| Compound | Space group | Case | Functional | Remark | Result | expt. |
|---|---|---|---|---|---|---|
| Ba₂LaS₃ | P3̄m1 | - | MS-B86bl | - | volume 30.3 Å3/atom | - |
| 2H-WS₂ | P6₃/mmc | +2.25% shear deformation between [0001] and [11̄00] | optB88-vdW | - | computed minimum direct energy gap 1.781 eV | unstrained WS2 (P63/mmc): smallest direct gap = 1.98 eV (300 K, A exciton transition energy, exciton binding not added) |
| CdS | P4₂/mnm | - | HSE | - | computed bandgap 2.29 eV | CdS (phase not stated): band gap = 2.4 eV (bulk crystal) |
| LaY₃Fe₄C₄ | I4mm | - | HSE | - | volume 15.3 Å3/atom | - |
| TiPdGeSi | Pmn2₁ | - | vdW-DF-C09 | doubtful: it includes the strain energy of another functional's geometry | formation enthalpy -0.44 eV atom⁻¹ | - |
| Hf₄PtZn | Cmmm | - | BLYP | - | formation enthalpy -0.50 eV atom⁻¹ | - |
| ScNbMn₂ | P4/mmm | - | r2SCAN+SOC | - | computed bandgap 0.00 eV | - |
| TiCu₂Al | F4̄3m | - | HSE | - | D(E) averaged from about 0.2 eV below to about 0.2 eV above EF 0.444 states/eV per atom; mean Fermi speed 4.602 10⁵ m/s | - |
| Al2CO | I-42d | - | MACE-MPA-0 (machine-learned potential) | - | formation enthalpy -1.32 eV atom⁻¹ | - |
| KCdSb | P4/nmm | - | GGA-PBEsol | - | elastic stiffness coefficient c44 9.82 GPa; Voigt-Reuss-Hill Poisson ratio ν_VRH 0.275; longitudinal wave velocity of the polycrystalline aggregate 2.951 km/s; transverse elastic wave velocity in the polycrystal 1.645 km/s; ΘD (elastic) 173.3 K | longitudinal speed of sound = 2.688 km/s (tetragonal, ceramic, 300 K, ultrasonic echometer), transverse speed of sound = 1.565 km/s (tetragonal, ceramic, 300 K, ultrasonic echometer) |
| Cs₂KSc₃Te₆ | C2/m | - | HSE | - | computed bandgap 1.63 eV | - |
| Ag₂In₂Se₃Te | C2 | - | GGA-PBEsol | - | volume 28.6 Å3/atom | - |
| WMn₂Ga | Fm3̄m | - | MACE-MPA-0 (machine-learned potential) | - | frequency of the lowest Γ-point optical mode (negative values denote imaginary frequencies) 171.8 cm⁻¹ | - |
| Re₂SSeTe₂ | R3m | - | rVV10 | - | ρ_calc 8.874 g/cm3; mean nearest-neighbor separation 2.579 Å; lattice parameter along the a axis 3.520 Å; c-axis length 38.64 Å; average Re-site bond length (6 nearest neighbors) 2.622 Å | - |
| Au₃ZnGa₂ | P4/mmm | - | HSE12s | - | volume 17.0 Å3/atom | - |
| Cd₃HgZn₂Te₃Se₃ | Cm | - | HSE | - | volume 30.0 Å3/atom | - |
| Ba₄TeSe₃ | R3̄m | - | r2SCAN+D4 | - | static dielectric constant ε0 12.1 | - |
| 2H-AlP | - | - | r²SCAN | - | lattice parameter along the a axis 3.862 Å; c-axis length 6.346 Å; ρ_calc 2.348 g/cm3; mean nearest-neighbor separation 2.367 Å; mean Al–neighbor distance (4 nearest neighbors) 2.370 Å | AlP (cubic, F-43m): density = 2.4 g/cm³ (300 K) |
| HfTaIn₄ | P4/mmm | ε_biax = +1% in the (001) plane | MACE-MPA-0 (machine-learned potential) | - | volume 22.8 Å3/atom | - |
| Al₂BiSbO₈ | Immm | - | MACE-MPA-0 (machine-learned potential) | - | frequency of the lowest Γ-point optical mode (negative values denote imaginary frequencies) 82.45 cm⁻¹ | - |
| Al₂B₃N₅ | Imm2 | ε_biax = -2% in the (001) plane | r²SCAN | - | longest Al–X distance (X = first-shell neighbor) 1.861 Å; strain perpendicular to the (001) plane 1.317 % | - |
| SrGaAs | P3m1 | with the lattice vectors of SrGaSb | HSE | - | computed bandgap 0.80 eV | - |
| RbAlAsH | P3m1 | - | PET-OMat-S (machine-learned potential) | without LO-TO splitting | highest-frequency Γ mode without LO–TO splitting 1580 cm⁻¹ | - |
| Al₄NPAs₂ | Pm | - | HSEsol | - | computed bandgap 0.39 eV | - |